LiRh2Al intermetallic in Fm-3m was studied in r2SCAN, where its energy of formation equals -0.7 eV per atom. Within HSE06, iridarsenite (IrAs2) in P21/c is found to have a calculated band gap of 1.3 eV. Experiment gives it an optical gap of 1.0 eV (298 K, approximate). Within HSE06+D3, Y2Sn3S6 in C2/m is found to have a volume of 24 Å³ per atom. cobalt gallium boride (CoGaB) in Cmmm was studied in r2SCAN, where its volume equals 11 Å³ per atom. Within HSE06, ScAl3N4 in I-42m is found to have a calculated band gap of 4.1 eV. MnP-type PdGe was studied in r2SCAN, where its volume equals 16 Å³ per atom. As measured, PdGe (Pnma) has a volume of 15.75 Å³/atom (diffraction). Within r2SCAN0, erbium gold aluminum oxide (Er6AuAl5O18) in P21 (remark: 4f moments left out) is found to have a net moment of 0.1 μB per atom. Within r2SCAN, Lu4Co6NiGa in R-3m (remark: the magnetic order is undecided) is found to have a net moment of 0.0 μB per atom. strontium aluminum fluoride (Sr3Al2F12) in Ia-3d was studied in r2SCAN, where its net moment equals 0.0 μB per atom. Within r2SCAN, a (001)-oriented surface of V2Ru intermetallic in I4/mmm is found to have a work function of 3.3 eV. CsIrPtSiAs in Imm2 was studied in PBEsol, where its calculated band gap equals 0.0 eV. Within r2SCAN+rVV10, NbS3-I in P-1 is found to have an energy of formation of -1.0 eV per atom. Within r2SCAN, hafnium cadmium thallium nitride (Hf6Cd4Tl2N3) in C2/m is found to have a calculated band gap of 0.0 eV. Within r2SCAN, scandium tungsten carbide (ScWC2) in R-3m is found to have a shear modulus of 196 GPa and a Young's modulus of 474 GPa. titanium tin oxide (Ti2SnO6) in Pbcn was studied in HSE06, where its net moment equals 0.0 μB per atom. Helium in an interstitial position (He_i) in ZrNiSiTe in P4/nmm was studied in r2SCAN, where its change of the cell's net moment with one He atom added equals 0.00 μB. cesium strontium dysprosium selenide (CsSrDySe3) in P21/c was studied in r2SCAN, where its volume equals 32 Å³ per atom. rhodium copper hydride (RhCu3H) in R3m was studied in r2SCAN, where its calculated band gap equals 0.0 eV. Within r2SCAN, yttrium bismuth oxide (Y3BiO6) in Ia-3 is found to have a bulk modulus of 143 GPa. Sr9Sb2Te6 in P-4m2 was studied in r2SCAN+rVV10, where its bulk modulus equals 35 GPa. Within HSE06, spinel ZnFe2O4 in Fd-3m is found to have an energy of formation of -1.7 eV per atom. Measurements on it find a formation enthalpy of -1179 kJ/mol (298 K). CaNiO2 in R-3m was studied in r2SCAN+U, where its energy of formation equals -2.2 eV per atom. Within r2SCAN+rVV10, a (101)-oriented surface of silver lead magnesium sulfide (Ag2PbMgS4) in I-4 is found to have a surface energy of 0.5 J/m². BaSc3GeN2 in I4/mmm was studied in r2SCAN, where its volume equals 19 Å³ per atom. Within r2SCAN, Fe7Ni2 intermetallic in P-3m1 is found to have a net moment of 2.4 μB per atom. Within rev-vdW-DF2, AlNbSe2I5 in C2/m is found to have a volume of 35 Å³ per atom. Mg34SiTe36 in P-4m2 was studied in r2SCAN+rVV10, where its energy of formation equals -1.0 eV per atom. A (001)-oriented surface of strontium bismuth antimonide (Sr5Bi2Sb2) in Cmce was studied in r2SCAN+rVV10, where its ionization potential equals 2.8 eV. Th2Pt2In in P4/mbm was studied in r2SCAN, where its energy of formation equals -1.2 eV per atom. Within G0W0@r2SCAN, Mg3ZnO4 in Pm-3m is found to have a calculated excess of the least direct gap over the band gap by G0W0, before the exciton of 1.28 eV. Within HSE06, MgRuO2(OH)2 in P63/m is found to have a calculated least direct gap of 1.74 eV. Within G0W0@r2SCAN, before the exciton, Sc3RhS6 in F222 is found to have a calculated band gap by G0W0, before the exciton of 1.87 eV.